First-principles data

DFT-PBE gives CsMnMoCl6 (space group F-43m) an energy of formation of -1.15 eV per atom.

DFT-r2SCAN gives monoclinic Sr2Ni3Sb2O12 (space group C2/m) a volume of 13.4 Å³ per atom.

DFT-PBEsol predicts that tetragonal Cs2PbHf2O6 (space group I4/mmm) has a net moment of 0.00 μB per atom.

DFT-HSE06 gives orthorhombic Ra2Sn (space group Pnma) a calculated least direct gap of 0.24 eV.

r2SCAN+rVV10 gives CsNaLa2O4 (space group Pm) a density of 5.17 g/cm³, an energy above competing phases of 91 meV/atom and a cohesive energy of 5.53 eV/atom.

r2SCAN+rVV10 predicts that NaPbSbTe3 (space group Pmn21) has an energy of formation of -0.51 eV per atom.

r2SCANh gives rhombohedral Pb2ZnTeO6 (space group R3) a calculated band gap of 2.82 eV.

DFT-PBE gives PtSbSe (space group P213) a net moment of 0.00 μB per atom.

DFT-PBE predicts that Cs2CdCl4 (space group Fd-3m) has a net moment of 0.00 μB per atom.

DFT-HSE06 predicts that K2O (space group I4/mmm) has an energy of formation of -0.83 eV per atom. As measured, K2O (cubic, Fm-3m) has a formation enthalpy of -363 kJ/mol, or -1.25 eV/atom.

DFT-r2SCAN predicts that orthorhombic potassium monoferrite (space group Pna2_1) has a largest atomic moment of 3.50 μB, a magnetisation of 0.00 T and a lead of parallel spins over the best other order of -454 meV per magnetic atom. In the lab, KFeO2 (Pbca) shows an ordered moment of 3.91 μB (for Fe).

DFT-PBE predicts that monoclinic RhBi2 (space group P2_1/c) has an energy of formation of -0.18 eV per atom.

DFT-r2SCAN gives tetragonal CsFeTaTe4 (space group I-4) a density of 5.41 g/cm³, an energy above competing phases of 43 meV/atom and a cohesive energy of 3.75 eV/atom.

r2SCAN+rVV10 gives Gd2S3 (space group I-42d) a volume of 21.9 Å³ per atom. When Gd2S3 (Pnma) is measured, the volume is 22.06 Å³/atom (293 K, diffraction).

DFT-HSE06 gives monoclinic BaPd4Se6 (space group C2/m) a calculated least direct gap of 0.69 eV.

DFT-HSE06 predicts that Cs2Te (space group P-62m) has a calculated band gap of 2.31 eV. As measured, Cs2Te (Pnma) has a band gap of 3.3 eV.

r2SCAN+rVV10 predicts that orthorhombic LiAgFe2Te4 (space group P222) has a volume of 28.3 Å³ per atom.

r2SCANh gives orthorhombic LiCu2PS4 (space group Pmn2_1) a net moment of 0.00 μB per atom.

DFT-r2SCAN predicts that Sr12(O2)13 (space group P-1) has a volume of 14.7 Å³ per atom.

DD-r2SCANH with spin-orbit coupling predicts that YPO4·H2O (space group P32) has a calculated band gap of 9.52 eV.

DFT-PBE predicts that orthorhombic Li2FeH5 (space group Cmcm) has a volume of 6.6 Å³ per atom.

r2SCAN+rVV10 gives rhombohedral KScO2 (space group R-3m) a volume of 13.5 Å³ per atom.

DFT-PBE gives PbF2 (space group P-3m1) an energy of formation of -2.23 eV per atom. Experimentally, PbF2 (phase not stated) has a formation enthalpy of -664 kJ/mol, or -2.294 eV/atom (298 K).

r2SCAN+rVV10 predicts that K2HfI6 (space group Fm-3m) has a volume of 41.3 Å³ per atom.

DFT-r2SCAN gives trigonal MnFe2O6 (space group P312) a largest atomic moment of 3.78 μB, a magnetisation of 0.14 T and a lead of parallel spins over the best other order of -114 meV per magnetic atom.

r2SCAN+rVV10 gives tetragonal UAsP (space group P4/nmm) a density of 9.36 g/cm³, an energy above competing phases of -51 meV/atom, a cohesive energy of 5.16 eV/atom and a states at Fermi level of 0.42 per eV per atom.

DFT-r2SCAN predicts that Sc3Al (space group P63/mmc) has a net moment of 0.41 μB per atom.

DFT-HSE06 gives hexagonal caesium platinide (space group P6_3/mmc) a calculated band gap of 2.55 eV.

DD-r2SCANH with spin-orbit coupling predicts that tetragonal copper(I) orthovanadate (space group I-42m) has an excess of the least direct gap over the band gap by DD-r2SCANH of 0.16 eV.

r2SCAN+rVV10 gives Mn4Sb2Te (space group I-4m2) an energy of formation of -0.21 eV per atom.

r2SCAN+rVV10 predicts that Bi2ZnO2Cl4 (space group P-4m2) has a shear modulus of 24 GPa and a Young's modulus of 59 GPa.

DFT-HSE06 predicts that RbTlCl2 (space group Fm-3m) has a calculated band gap of 4.81 eV.